DFT results

| formula | symmetry | functional | remark | bulk modulus [GPa] | experiment |
|---|---|---|---|---|---|
| CoPSe | P21/c, no. 14 | PET-OMat-S (machine-learned potential) | - | 134 | - |
| Mn4AlC2As | P-6m2, no. 187 | r2SCAN meta-GGA | doubtful | 121 | - |
| FeCo8Ni3 | P-31m, no. 162 | DFT (PBEsol) | - | 235 | - |
| Hf2Zr3Al | Amm2 | PET-OMAD-S (machine-learned potential) | - | 98 | - |
| V6Pd3NiAg2 | C2/m | DFT (PBEsol) | - | 198 | - |
| SrNiGa3 | I4mm, no. 107 | DFT (PBEsol) | - | 73 | - |
| rhombohedral BiI3 | R-3 | r2SCAN+D3(BJ) | - | 11 | bulk modulus = 11.7 GPa (trigonal BiI3-type (hR24), high-pressure powder XRD) |
| Mg2Ge2PSb3 | C2, no. 5 | r2SCAN meta-GGA | - | 50 | - |